Calculated properties

Calculations on kyanite (Al2SiO5) (No. 2) (ε_[010] = +3%, uniaxial) with HSE06 yield a unit-cell parameter a of 5.567 Å, a b lattice parameter of 7.339 Å, a lattice constant c of 7.821 Å, a calculated density of 3.601 g cm⁻³, a mean distance to the closest neighbouring atom of 1.717 Å and a shortest bond length from Al to its first coordination sphere of 1.815 Å. Measurements on Al2SiO5 (P-1) find a = 7.12, b = 7.848, c = 5.574 Å (single crystal, single-crystal X-ray diffraction, on the paper's own axes). Measurements on unstrained Al2SiO5 (kyanite, P-1) find a density of 3.6 g/cm³ (specific gravity).
With rev-vdW-DF2, we obtain for HgSiS (P3m1) a unit-cell parameter a of 3.310 Å, a lattice constant c of 7.427 Å, a calculated density of 6.144 g cm⁻³ and a mean distance to the closest neighbouring atom of 2.654 Å.
Calculations on FeCo4Ni2 (No. 160) (-0.5% (0001) biaxial strain) with GGA-PBEsol yield a unit-cell parameter a of 2.438 Å, a lattice constant c of 42.42 Å, a calculated density of 9.329 g cm⁻³, a mean distance to the closest neighbouring atom of 2.436 Å, a shortest bond length from Ni to its first coordination sphere of 2.438 Å and a longest Ni bond length in the first coordination shell of 2.466 Å.
With r2SCAN+D3(BJ), we obtain for C7H10O5 (No. 4) (pressure: 1 GPa) a unit-cell parameter a of 5.040 Å, a lattice constant c of 9.431 Å, a calculated density of 1.616 g cm⁻³, a mean distance to the closest neighbouring atom of 1.143 Å, a shortest bond length from O to its first coordination sphere of 0.989 Å and a longest O bond length in the first coordination shell of 1.473 Å.